CrB-type NbB (space group Cmcm), -1.6% biaxial strain in the (001) plane; OFR2; volume per atom: 11 Å³ per atom; vs observed: unstrained NbB (Cmcm): volume 11.39 Å³/atom (diffraction)
Hg₂Be₂SeS₃ (space group Pm); PBEsol; volume per atom: 20 Å³ per atom
Al₂Mg₂Se₃Te₂ (space group P3̄m1); PBEsol+D3(BJ); volume per atom: 25 Å³ per atom
Ca-Ag-In compound CaAg₂In (space group Fm3̄m), at 4.5 GPa; r2SCAN-L; volume per atom: 20 Å³ per atom
NaK₃S₄O₁₀ (space group Pm); r2SCAN+D3(BJ); volume per atom: 16 Å³ per atom
Cd₆S₅Se (space group Pmm2); HSE06; volume per atom: 26 Å³ per atom
Au-Ag compound Au₅Ag (space group P6̄2m); HSE06; volume per atom: 18 Å³ per atom
ullmannite-type IrSbSe; LAK; volume per atom: 21 Å³ per atom